Simulation summary

* Bi2S3 (space group R-3m): HSE calculated minimum direct energy gap 1.29 eV; vs measured: Bi2S3 (Pnma): smallest direct gap 1.7 eV (electrodeposited film)
* GaAlBr4 (space group Pnna): HSE calculated minimum direct energy gap 4.87 eV
* rankinite (Ca3Si2O7): r²SCAN calculated minimum direct energy gap 5.09 eV
* TiLiKO3 (space group C2/c, monoclinic): HSE calculated minimum direct energy gap 5.37 eV, density 3.12 g/cm3, decomposition energy (negative if stable) 2 meV per atom
* Na3Sm2(BO3)3 (space group Ima2): HSE (remark: 4f levels left out) calculated minimum direct energy gap 5.65 eV
* CrAgKO4 (space group Cmcm, orthorhombic): HSE calculated minimum direct energy gap 2.68 eV
* Sn2Nb2O7 (space group Fd-3m): HSE calculated minimum direct energy gap 1.80 eV, calculated fundamental gap including spin–orbit effects 1.56 eV; vs measured: band gap 2.3 eV (powder, diffuse reflectance absorption edge)
* Pb(SCN)Cl (space group Pnma): HSE calculated minimum direct energy gap 4.02 eV